First-principles data

Crystal  Space group  Case  Functional  Remark  K0 [GPa]  experiment
PtCo2Fe  P2/m  -  SevenNet-l3i5 (machine-learned potential)  -  218  -
ZrC  F-43m  on the lattice of SnC  DFT-LDA  -  165  unstrained ZrC (NaCl type (B1), Fm-3m): bulk modulus = 214.2 GPa (298 K, porous sample, density 6.118 g/cm3)
GeSi3  R3m  -  SevenNet-0 (machine-learned potential)  -  82  -
NbTaLiNaO6  R3  -  SevenNet-0 (machine-learned potential)  -  97  -
Li2Mg  Cmcm  on the lattice of Li2In  r2SCAN meta-GGA  -  29  -
fcc Pd  -  -  DFT (PBE)  -  173  bulk modulus = 189 GPa (fcc)
Co3Mo  Pm-3m  -  DFT (PBE)  -  259  -
ZnCdTe2  P-4m2  -  DFT (PBE)  -  39  -
MnKCsF6  F-43m  -  MACE-MPA-0 (machine-learned potential)  -  30  -
Al4As3Sb  Pmm2  using the Ga4As3Sb cell parameters  DFT (PBEsol)  -  71  -
Nb3Co  Pm-3n  -  PET-OMat-S (machine-learned potential)  -  182  -
SiSn  Fm-3m  -  PET-OMAD-S (machine-learned potential)  -  73  -
Fe  Fm-3m  -  WC  -  185  Fe (α, bcc, Im-3m): bulk modulus = 173 GPa (single crystal, 298 K, derived from measured single-crystal elastic constants)
K4HI3  P4/mmm  -  PBE+D3  -  12  -
TiHfPb2O6  P4mm  -  PBEsol+U  -  125  -
InAl2Sb3  P3m1  -  DFT (PBEsol)  -  51  -
inverse spinel Mg2SnO4  Imma  -  PET-OMat-S (machine-learned potential)  -  130  -
GeSn6C  Pm  -  MACE-MPA-0 (machine-learned potential)  -  40  -
TaFeO4  P21/c  -  PET-OMat-S (machine-learned potential)  -  192  -
CuMnSb  F-43m  -  DFT (PBEsol)  not the ground state  90  bulk modulus = 58.2 GPa (powder, synchrotron XRD in a diamond anvil cell)
antiperovskite Sr3PbO  Pm-3m  -  optB88-vdW  -  46  -
ZnCd2CaO4  P1  -  MACE-MPA-0 (machine-learned potential)  -  85  -
Ni2AuSn  P42/mmc  -  DFT (PBE)  -  143  -
WAs  I41md  -  DFT-LDA  -  230  -